DFT results

| Formula | Symmetry | Case | Method | Remark | Result | measured |
|---|---|---|---|---|---|---|
| L-SbOF | - | - | r²SCAN+rVV10 | - | magnetic moment 0.00 μB/atom | - |
| Hg1 Se2 Y4(023) surface | Cmcm, No. 63 | - | r²SCAN+rVV10 | - | work function 3.24 eV | - |
| Ca2Mn3O8 | R-3m | - | r2SCAN | the magnetic order is undecided | magnetic moment 0.69 μB/atom | - |
| N4 Sc1 Zr4 | C2/m, No. 12 | rich: N | r2SCAN | - | surface energy of the lowest termination of the easiest face at the N-rich limit 1.56 J/m²; work function of the lowest termination of the easiest face at the N-rich limit 2.73 eV | - |
| ZnNiP2O7 | P21/c | - | r²SCAN+U | - | density 4.16 g/cm³; energy above competing phases -3 meV/atom | - |
| Hf3 N1 Zn1(130) surface | Cmcm, No. 63 | - | the study of adsorption in HSE06 (starting from r²SCAN's structures) | - | adsorption energy of H by HSE06 -1.28 eV | - |
| Zr7V(P2O7)8 | P-1 | - | PBE0 | - | volume 14.7 Å³/atom | - |
| Co4 Ge7 Ti4(301) surface | I4/mmm, No. 139 | no spin | r2SCAN | - | work function 4.65 eV | - |
| Cd4 Te5 Zn1(101) surface | I4̄m2, No. 119 | - | r²SCAN+rVV10 | - | surface energy 0.43 J/m2 | - |
| Ga1 Pt1 Sn1 | F4̄3m, No. 216 | - | r2SCAN | - | formation energy -0.54 eV/atom | - |
| cubic perovskite CsCdBr₃ | Pm3̄m, No. 221 | - | HSE06 | - | calculated band gap 1.94 eV | CsCdBr3 (P63/mmc): optical gap = 4.1 eV (experimental value quoted from earlier work) |
| Mg2 O3 Zn1 | Cmc2₁, No. 36 | - | HSE06 | - | calculated band gap 4.31 eV | - |
| chalcopyrite CuGaTe₂(110) surface | - | - | r2SCAN | - | ionization potential 4.88 eV | - |
| Cd3 Mg1 S4 | P4̄3m, No. 215 | point defect Cu_Mg | r²SCAN+rVV10, against HSE06's band edges | - | defect's donor level, below the conduction-band bottom 2.22 eV; defect's acceptor level, above the valence-band top 1.32 eV; defect's deepest level, from the nearer band edge 1.32 eV | - |
| B4 Co3 Ru3 Y2(010) surface | P2/m, No. 10 | - | learned potential, on a structure that it relaxed and DFT didn't | - | adsorption energy of H by a learned potential, on a structure that it relaxed and DFT didn't -0.80 eV | - |
| Bi2 O7 Sn2 | Cc, No. 9 | - | r2SCAN | - | density 8.25 g/cm³; energy above competing phases -31 meV/atom; cohesive energy 4.45 eV/atom | - |
| As4 In2 Sn1 Zn1 | I4̄2m, No. 121 | point defect V_Sn | the study of a defect in DD-RSH-CAM (with r²SCAN+rVV10's lattice and size correction) | - | defect's donor level by DD-RSH-CAM, below the conduction-band bottom 0.45 eV; defect's deepest level by DD-RSH-CAM, from the nearer band edge 0.25 eV | - |
| C1 Hf1 N1 Ti1 | R3m, No. 160 | - | r2SCAN | - | formation energy -1.50 eV/atom | - |
| Zr2ZnN | Cmcm | (150) surface | r2SCAN | - | surface energy 1.62 J/m2 | - |
| Ag2 Ba1 Si1 Te4(010) surface | I222, No. 23 | - | the study of adsorption in HSE06+D4 (starting from r²SCAN+rVV10's structures) | - | adsorption energy of O by HSE06+D4 0.68 eV; adsorption energy of S by HSE06+D4 0.08 eV; adsorption energy of O less that of S by HSE06+D4 0.597 eV | - |
| Bi16 Mo1 O48 Sc15 | R3, No. 146 | - | r2SCAN | - | bulk modulus 87 GPa | - |
| Ag1 Al1 Se1 Te1 | I2₁2₁2₁, No. 24 | - | r²SCAN+rVV10 | - | density 5.22 g/cm³; energy above competing phases 27 meV/atom; cohesive energy 3.57 eV/atom | - |
| Al18 Fe1 Mn8 Ni9 | C2/m, No. 12 | - | r2SCAN | - | formation energy -0.49 eV/atom | - |
| Mg3V2O8 | Cmce | - | HSE06 | - | calculated band gap 4.98 eV | optical gap = 3.85 eV (fundamental absorption boundary, optical absorption) |